When C15 ZrFe2 (Fd-3m) is calculated with optB88-vdW, the net magnetic moment is 0.93 μB/atom. Experimentally, ZrFe2 (Fd-3m) has a saturation moment per atom of 1.07 μB (C15, 4.2 K).

When rhombohedral Co3RuGeSi3 (R3) is calculated with PBE, the density is 7.561 g/cm³, the mean distance to the nearest neighbour is 2.347 Å, the lattice constant a is 6.421 Å, the lattice constant c is 8.024 Å and the mean distance from the Ru site to its 13 nearest neighbours is 2.635 Å.

When tetragonal lithium gallate (LiGaO2) (P4/mmm) is calculated with PBEsol, the energy relative to the R-3m structure is 175.4 meV/atom.

We ran MACE-MPA-0 (machine-learned potential) on LaSi2TaO8 (I-4m2) and found that its lowest optical phonon at the zone centre (negative if imaginary) is 110.5 cm⁻¹.

We ran PBE+U on Gd3Ag2ZnGa8 (Immm) and found that its lattice constant a is 4.352 Å, its lattice constant b is 9.523 Å and its lattice constant c is 13.13 Å.

When orthorhombic Fe7Co (Cmmm) is calculated with PET-OMat-S (machine-learned potential), the volume is 11.4 Å³/atom.

When LiPd2Mg (Fm-3m) is calculated with PBE, the density is 6.828 g/cm³, the mean distance to the nearest neighbour is 2.681 Å, the lattice constant a is 6.192 Å and the mean distance from the Mg site to its 8 nearest neighbours is 2.681 Å.

We ran PBEsol on wurtzite cadmium selenide (P63mc) (-0.8% biaxial strain in the (0001) plane) and found that its volume is 28.0 Å³/atom. Experimentally, unstrained CdSe (P63mc) has a volume of 28.05 Å³/atom (diffraction).

When trigonal ScGe2SbTe5 (P3m1) is calculated with rVV10, the lowest optical phonon at the zone centre (negative if imaginary) is 11.26 cm⁻¹.

We ran revPBE+D3(BJ) on trigonal SnSSe (P3m1) (+0.8% biaxial strain in the (0001) plane) and found that its calculated band gap is 0.45 eV. In experiments on SnSSe (alloy, P-3m1), the band gap is 1.59 eV (nanostructure, diffuse reflectance).

When hexagonal silica (SiO2) (P6222) (-3% biaxial strain in the (11-20) plane) is calculated with PBE (remark: doubtful), the energy relative to the unstrained cell is 16.28 meV/atom.

We ran PW91 on rhombohedral HfCoGe2Si2 (R3m) and found that its formation energy is -0.24 eV/atom.

We ran PBEsol+SOC on hcp lanthanum (P63/mmc) (+1.6% biaxial strain in the (0001) plane) and found that its density of states within about 0.2 eV of the Fermi level is 2.027 states/eV per atom and its mean Fermi velocity is 3.222 10⁵ m/s.

We ran SevenNet-0+D3(BJ) (machine-learned potential) on Cs2Cu2Cl3Br3 (Cm) (+0.8% uniaxial strain along [010]) and found that its volume is 27.8 Å³/atom.

When Ti2Ni2GaP (R3m) is calculated with LDA, the volume is 13.6 Å³/atom.

When wurtzite silicon carbide (-0.5% uniaxial strain along [0001]) is calculated with LDA, the hole mass (harmonic mean over directions) is 0.799 m_e, the energy relative to the unstrained cell is 0.450 meV/atom and the uniaxial stress, positive in tension is -2.866 GPa. In the lab, unstrained SiC (phase not stated) shows a hole mass of 1 m_e.

We ran PBE on rhombohedral indium (In) (R-3m) and found that its Drude plasma energy (mean over directions) is 9.960 eV, its Drude plasma energy (in the basal plane) is 9.798 eV, its Drude plasma energy (along c) is 10.28 eV, its resistivity times mean free path, ρλ (mean over directions) is 7.744 10⁻¹⁶ Ω m² and its resistivity times mean free path, ρλ (in the basal plane) is 8.006 10⁻¹⁶ Ω m². As measured, In (I4/mmm) has a plasma energy of 10.9 eV (unrestricted Drude plus two-Lorentz fit).

When rhombohedral PtPd3Si4 (R3) is calculated with PBEsol, the formation energy is -0.46 eV/atom.

When orthorhombic MgCd2SnO4 (Amm2) is calculated with optB86b-vdW (remark: doubtful: it includes the strain energy of another functional's geometry), the formation energy is -1.51 eV/atom.

We ran PBEsol on trigonal scandium oxide (Sc2O3) (P-3m1) and found that its lowest optical phonon at the zone centre (negative if imaginary) is 186.9 cm⁻¹, its mean electronic relative permittivity is 5.195, its long-wavelength refractive index (mean over directions) is 2.279 and its birefringence (extraordinary less ordinary index) is -0.108. Measurements on Sc2O3 (Ia-3) find an electronic permittivity of 4 (square of refractive index) and a refractive index of 1.91.

We ran r2SCAN on perovskite cadmium metastannate (+2.25% uniaxial strain along [010]) and found that its mean electron effective mass is 0.18 m_e.

We ran PBE on tetragonal Nd2NiO4 (I4/mmm) (at 6 GPa) (remark: not the ground state) and found that its calculated band gap is 0.00 eV.

We ran LDA on monoclinic Y2TaNbO8 (C2) (remark: doubtful: it includes the strain energy of another functional's geometry) and found that its formation energy is -3.71 eV/atom.

When orthorhombic Ga3AlP4 (Pmm2) is calculated with PBEsol, the static dielectric constant is 12.1.